Computed values

wurtzite indium(III) phosphide (P6₃mc, No. 186), at 1.5 GPa | DFT (PBEsol) | min. optical phonon freq. at Γ (imag. as negative) 48.01 cm⁻¹
cubic SrTiO3 (Pm-3m), -2% uniaxial strain along [110] | r²SCAN+rVV10 | min. optical phonon freq. at Γ (imag. as negative) -91.14 cm⁻¹
3C-silicon carbide, -2.4% uniaxial strain along [001] | MACE-MPA-0 (machine-learned potential) | min. optical phonon freq. at Γ (imag. as negative) 748.6 cm⁻¹
rhombohedral Li₄AuCuSb₂ (R3m, No. 160), +3% biaxial strain in the (0001) plane, other dimensions held | DFT (PBEsol) | min. optical phonon freq. at Γ (imag. as negative) 34.42 cm⁻¹
CuAu-ordered CuInS2 (P-4m2) | PET-OMAD-S (machine-learned potential) | min. optical phonon freq. at Γ (imag. as negative) 60.81 cm⁻¹
orthorhombic silicon diselenide, +1.5% biaxial strain in the (001) plane | r²SCAN+D3(BJ) | min. optical phonon freq. at Γ (imag. as negative) 46.55 cm⁻¹
orthorhombic LiZnF₃ (Pnma, No. 62) | DFT (PBEsol) | min. optical phonon freq. at Γ (imag. as negative) -55.69 cm⁻¹ | average ε∞ 2.422 | isotropically averaged refractive index n(λ → ∞) 1.556
monoclinic Hf₅TaN₆ (P2/m, No. 10) | PET-OMat-S (machine-learned potential) | min. optical phonon freq. at Γ (imag. as negative) 82.65 cm⁻¹
orthorhombic ordered HfSn₀.₅Ge₀.₅O₄ (Cmmm, No. 65), +0.5% biaxial strain in the (001) plane | DFT (PBEsol) | min. optical phonon freq. at Γ (imag. as negative) 84.86 cm⁻¹ | average ε∞ 4.616 | isotropically averaged refractive index n(λ → ∞) 2.148
orthorhombic ordered Zr₀.₈Hf₀.₂O₂ (Immm, No. 71) | SevenNet-l3i5 (machine-learned potential) | min. optical phonon freq. at Γ (imag. as negative) -155.2 cm⁻¹
MoP (P-6m2), -1.2% biaxial strain in the (0001) plane | optB88-vdW | min. optical phonon freq. at Γ (imag. as negative) 396.0 cm⁻¹
cubic LiGa₂ (Fm3̄m, No. 225) | DFT (PBE) | min. optical phonon freq. at Γ (imag. as negative) 102.9 cm⁻¹
monoclinic PdNi₇ (C2/m, No. 12) | PET-OMat-S (machine-learned potential) | min. optical phonon freq. at Γ (imag. as negative) 125.5 cm⁻¹
hexagonal-diamond germanium (P6₃/mmc, No. 194) | DFT (PBEsol) | min. optical phonon freq. at Γ (imag. as negative) 47.69 cm⁻¹
monoclinic ordered ZnGe₀.₅Si₀.₅N₂ (Pc, No. 7) | PET-MAD-S 1.6 (machine-learned potential) | min. optical phonon freq. at Γ (imag. as negative) 137.2 cm⁻¹
tetragonal Zr₂CN (P4/mmm, No. 123), +2.25% uniaxial strain along [100] | DFT (PBEsol) | min. optical phonon freq. at Γ (imag. as negative) 210.6 cm⁻¹
hexagonal diamond tin (P6₃/mmc, No. 194) | PET-OMAD-S (machine-learned potential) | min. optical phonon freq. at Γ (imag. as negative) 26.79 cm⁻¹
trigonal Ga₂NP (P3m1, No. 156) | optB88-vdW | min. optical phonon freq. at Γ (imag. as negative) 84.24 cm⁻¹
MgHgZn3S5 (R3m) | SevenNet-l3i5+D3(BJ) (machine-learned potential) | min. optical phonon freq. at Γ (imag. as negative) 28.60 cm⁻¹
In5P3As2 (I-4m2) | DFT-LDA | min. optical phonon freq. at Γ (imag. as negative) 44.90 cm⁻¹
PbSiO3 (Pm-3m) | DFT (PBEsol) | min. optical phonon freq. at Γ (imag. as negative) 138.0 cm⁻¹
wurtzite boron nitride | PW91 | min. optical phonon freq. at Γ (imag. as negative) 478.4 cm⁻¹
cubic carbon (Fd3̄m, No. 227), +2% biaxial strain in the (001) plane | DFT-LDA | min. optical phonon freq. at Γ (imag. as negative) 1285 cm⁻¹
tetragonal ordered Cs₀.₅Rb₁.₅HBr (I4/mmm, No. 139) | DFT (PBE) | min. optical phonon freq. at Γ (imag. as negative) -57.03 cm⁻¹ | average ε∞ 2.613 | isotropically averaged refractive index n(λ → ∞) 1.616 | ne − no 0.003
rhombohedral ordered Ga₀.₅Al₀.₅As₀.₅Sb₀.₅ (R3m, No. 160) | DFT (PBE) | min. optical phonon freq. at Γ (imag. as negative) 49.92 cm⁻¹
trigonal InGa₅P₆ (P3m1, No. 156) | GFN1-xTB (tight binding) | min. optical phonon freq. at Γ (imag. as negative) 39.70 cm⁻¹
Mg2CdZnTe4 (Cm) | MACE-MPA-0 (machine-learned potential) | min. optical phonon freq. at Γ (imag. as negative) 31.67 cm⁻¹
monoclinic TiMo₂SnS₈ (C2/m, No. 12) | DFT (PBEsol) | min. optical phonon freq. at Γ (imag. as negative) -48.15 cm⁻¹
gamma-germanium(IV) nitride (Fd3̄m, No. 227) | DFT (PBE) | min. optical phonon freq. at Γ (imag. as negative) 142.6 cm⁻¹ | average ε∞ 7.079 | isotropically averaged refractive index n(λ → ∞) 2.661 | ne − no 0.000; vs measured: refractive index = 2.4 (Brillouin scattering combined with laser ultrasonics)
tetragonal Fe₂CoPt₅Ni₂ (P4mm, No. 99) | EAM (force field) | min. optical phonon freq. at Γ (imag. as negative) 41.42 cm⁻¹
monoclinic Sr₂HfPbO₆ (C2/m, No. 12) | MACE-MPA-0 (machine-learned potential) | min. optical phonon freq. at Γ (imag. as negative) 69.72 cm⁻¹
alpha-germanium monotelluride, -0.8% biaxial strain in the (11-20) plane | PET-OMat-S (machine-learned potential) | min. optical phonon freq. at Γ (imag. as negative) 92.54 cm⁻¹